Formula	Space group	Case	Functional	Calculated band gap [eV]	measured
BaSr2As2	P-3m1	-	B1WC	2.14	-
cadmium metatantalate	C2/m	-	RS-DDH	6.09	-
ordered Ga0.625In0.375N	P3m1	-	DD-RSH-CAM	1.63	-
VRuPt2	P4/mmm	-	AM05	0.00	-
InAl2P3	P3m1	+0.5% isotropic strain within the (0001) plane	SCAN	1.62	-
ordered K1.5Na0.5Te	P-4m2	-	HSEsol	2.73	-
strontium tin oxide	Cmcm	uniaxial [100] strain of +0.8%	HISS	5.02	unstrained SrSnO3 (perovskite, Pnma): optical gap 4.06 eV
LaNbAl4	F-43m	cell parameters taken from ScNbAl4	DFT (LDA)	0.00	-
ScAl2B2N5	Imm2	on the lattice of GaAl2B2N5	DFT (LDA)	1.69	-
Cd3ZnSTe3	P3m1	-	DFT-HSE06	1.16	-
KSbS2	C2/c	uniaxial [010] strain of +1.5%	DFT-PBEsol	1.38	unstrained KSbS2 (C2/c): band gap 1.67 eV (polycrystal, 300 K, database entry flagged as not calculated)
SrAgBi	I41md	P = 1 GPa	DFT-HSE06	0.00	-
Pd3In2Ge	P6/mmm	-	OFR2	0.00	-
CaIn2P2	R-3m	on the lattice of BaIn2P2	DFT-HSE06	0.53	-
Zr2ZnIn	Cmmm	-	AM05	0.00	-
Sc2YAlN4	P3m1	-	DFT-HSE06	2.83	-